We ran hybrid DFT (HSE06) on orthorhombic HfIrAg in Cmcm, no. 63 and found that its volume is 17.7 Å3/atom. When trigonal Ba₃OS₂ in P3̄m1, no. 164 (P-3m1 order with 17% unlike pairs) is calculated with DFT (r2SCAN), the volume is 28.7 Å3/atom. When unstrained PbS (Fm-3m) is measured, the volume is 25.98 Å³/atom (200 K, diffraction). We ran PET-MAD-S 1.6 (machine-learned potential) on B1 PbS (+0.5% biaxial strain in the (110) plane) and found that its volume is 26.9 Å3/atom. As measured, unstrained MnO (Fm-3m) has a volume of 10.96 Å³/atom (diffraction). We ran MACE-MPA-0 (machine-learned potential) on MnO in R-3m (-1.2% biaxial strain in the (0001) plane) and found that its volume is 11.5 Å3/atom. When Cu3VSe2Te2 in Cmm2 (P1 order) is calculated with hybrid DFT (HSE06), the volume is 24.6 Å3/atom. When monoclinic SnPt₂Se₆ in C2/m, no. 12 is calculated with rev-vdW-DF2, the volume is 23.5 Å3/atom. Measurements on unstrained Zn2SiO4 (R-3) find a volume of 12.42 Å³/atom (diffraction). We ran PET-MAD-S 1.6 (machine-learned potential) on Zn₂SiO₄-II (-2% uniaxial strain along [001]) and found that its volume is 11.3 Å3/atom. We ran PET-OMat-S (machine-learned potential) on rhombohedral La₃MnFeSb₃O₁₄ in R3̄m, no. 166 and found that its volume is 13.7 Å3/atom. When tetragonal Sr₂Al₂O₅ in P4/mmm, no. 123 is calculated with DFT (PBEsol), the volume is 11.9 Å3/atom. When monoclinic PtTaCl₆ in C2/m, no. 12 is calculated with r2SCAN+rVV10, the volume is 24.4 Å3/atom. We ran DFT (r2SCAN) on orthorhombic MoPO₄ in Cmcm, no. 63 (at 15 GPa) (remark: not the ground state) and found that its volume is 10.4 Å3/atom. We ran EAM (force field) on monoclinic TaWCoAl₆ in P2, no. 3 and found that its volume is 16.6 Å3/atom.